Simulation summary

| crystal | space group | method | bulk modulus [GPa] | lab value |
|---|---|---|---|---|
| nickel silicide (NiSi) | No. 12 | r2SCAN | 168 | NiSi (Pnma): bulk modulus = 165 GPa (powder, 300 K, synchrotron X-ray diffraction in a diamond anvil cell) |